{"formula": "NiCuAl2", "sg": "Fm-3m", "xc": "PET-OMat-S (machine-learned potential)", "volume per atom [Å3/atom]": 13}
{"formula": "orthorhombic NbMoN", "sg": "Pmn2_1", "xc": "r²SCAN+SOC", "volume per atom [Å3/atom]": 13}
{"formula": "NaGaAs", "sg": "C2/m", "case": "-3% biaxial strain in the (001) plane", "xc": "B3LYP", "volume per atom [Å3/atom]": 24}
{"formula": "wurtzite ZnTe", "xc": "revTPSS", "volume per atom [Å3/atom]": 28, "experiment": "volume = 27.59 Å³/atom (diffraction)"}
{"formula": "rhombohedral ScAuO2", "sg": "R-3m", "xc": "r2SCAN", "volume per atom [Å3/atom]": 14}
{"formula": "Cd2STe", "sg": "Pmn21", "case": "at 1 GPa", "xc": "PBEsol", "volume per atom [Å3/atom]": 28}
{"formula": "Hf2GaSb3", "sg": "P-4m2", "xc": "OFR2", "volume per atom [Å3/atom]": 22}
{"formula": "Pd", "sg": "Fm-3m", "case": "+0.8% uniaxial strain along [111]", "xc": "PBEsol", "volume per atom [Å3/atom]": 15, "experiment": "unstrained Pd (Fm-3m): volume = 14.75 Å³/atom (diffraction)"}
{"formula": "trigonal Pb2SnSe2Te", "sg": "P-3m1", "case": "biaxial ε∥ = +4.5%, (10-10) plane", "xc": "rev-vdW-DF2", "volume per atom [Å3/atom]": 33}
{"formula": "rhombohedral AuAgCl6", "sg": "R-3", "xc": "PET-MAD-S 1.6 (machine-learned potential)", "volume per atom [Å3/atom]": 24}
{"formula": "triclinic Ga3Sb3Te4Se2", "sg": "P-1", "xc": "SOGGA", "volume per atom [Å3/atom]": 26}
{"formula": "orthorhombic AlIn3O4", "sg": "Amm2", "xc": "PBEsol+D3(BJ)-ATM", "volume per atom [Å3/atom]": 16}
{"formula": "Cs2Bi2O5", "sg": "P1", "case": "-1.5% uniaxial strain along [100]", "xc": "PBEsol", "volume per atom [Å3/atom]": 23}
{"formula": "rhombohedral Sn3Si2", "sg": "R3m", "xc": "optPBE-vdW", "volume per atom [Å3/atom]": 30}
{"formula": "cubic LiAgS", "sg": "F-43m", "xc": "PBEsol", "volume per atom [Å3/atom]": 17}
{"formula": "Sc3CoAl3Ge2", "sg": "P-62m", "xc": "HSE06", "volume per atom [Å3/atom]": 17}
{"formula": "tetragonal Al5N4P", "sg": "I-4m2", "xc": "LDA", "volume per atom [Å3/atom]": 12}
{"formula": "hexagonal H4NF", "sg": "P6_3mc", "xc": "HSE06", "volume per atom [Å3/atom]": 10, "experiment": "volume = 10.17 Å³/atom (diffraction)"}
{"formula": "monoclinic Ba2HgO2Br2", "sg": "C2/m", "case": "uniaxially strained by +2.4% along [001]", "xc": "r²SCAN+D4", "volume per atom [Å3/atom]": 27}
{"formula": "triclinic CsTlAg2Br3Cl", "sg": "P1", "xc": "PBEsol", "volume per atom [Å3/atom]": 33}
{"formula": "HP-Bi2O3", "sg": "P31c", "xc": "HSE06", "volume per atom [Å3/atom]": 16, "experiment": "Bi2O3 (P-421c): volume = 16.88 Å³/atom (diffraction)"}
{"formula": "tetragonal LaCo2BGe", "sg": "I4mm", "xc": "PBEsol", "volume per atom [Å3/atom]": 15}
{"formula": "monoclinic Y2PS", "sg": "C2/m", "xc": "optB88-vdW", "volume per atom [Å3/atom]": 22}
{"formula": "trigonal NaLiZrF6", "sg": "P312", "xc": "r²SCAN+rVV10", "volume per atom [Å3/atom]": 13}